Simulation summary

Q: What does r²SCAN give for GaAlO3 (space group R3c, No. 161)?
A: The calculated lowest direct band-gap energy E_dir is 4.898 eV.
Experiment gives GaAlO3 (alloy, R-3c) a band gap of 6.45 eV (film, XPS energy-loss onset).

Q: What does BEEF-vdW give for Sr2Pd3 (space group Immm)?
A: The heat of formation is -0.65 eV atom⁻¹.

Q: What does r²SCAN give for AgF2H (space group P63/mmc) (+3% shear strain between [1-100] and [0001]) (remark: without LO-TO splitting)?
A: The highest optical phonon frequency at Γ is 2020 1/cm.

Task: estimate the LDA result for BaSrCaF6 (space group Imm2).
Answer: calculated lowest direct band-gap energy E_dir 6.500 eV

Q: What does HSE12s+SOC give for Ti3WPd2 (space group Cmmm) (at 1.5 GPa)?
A: The density of electronic states g(E) within roughly 0.2 eV on either side of the Fermi level is 0.728 states/eV per atom.

Task: estimate the GGA-PBEsol result for monoclinic wolframite ScNbO4 (+2% biaxial strain parallel to (001)).
Answer: lowest zone-centre optic mode frequency (negative when imaginary) 130.4 1/cm, average high-frequency dielectric constant 5.439 and long-wavelength refractive index n_∞ averaged over polarisation directions 2.332

Q: What does LDA give for AlGeP (space group P3m1, No. 156)?
A: The electron effective mass m* is 0.35 m_0.

Q: What does HSE give for Ru2Co3Ag (space group P4/mmm, No. 123) (remark: doubtful: it relaxed to a cell whose proportions differ from the given one's by over 8%)?
A: The heat of formation is 0.07 eV atom⁻¹.

Task: estimate the DD-r²SCANH result for Al4CN2O (space group I-42m) (at 3 GPa).
Answer: calculated lowest direct band-gap energy E_dir 4.325 eV

Task: estimate the r²SCAN+rVV10 result for GeTe (space group Cmc21, No. 36).
Answer: D_calc 5.384 g/cm³, average nearest-neighbor distance 2.559 Å, lattice parameter along the a axis 3.943 Å, cell length c 4.254 Å and mean distance d_avg of the 4 nearest atoms from the Ge site 2.559 Å
Experimentally, GeTe (R3m) has a density of 6.2 g/cm³.

Task: estimate the GGA-PBEsol result for ordered AlAs0.8Sb0.2 (space group R3m, No. 160) (remark: doubtful).
Answer: static k value 12.1

Task: estimate the HSE result for Mg2SnS3O (space group Cm, No. 8).
Answer: lattice parameter along the a axis 14.46 Å, unit-cell parameter b 3.645 Å, cell length c 5.809 Å, D_calc 3.099 g/cm³, average nearest-neighbor distance 2.235 Å and conventional unit cell angle β 102.0 deg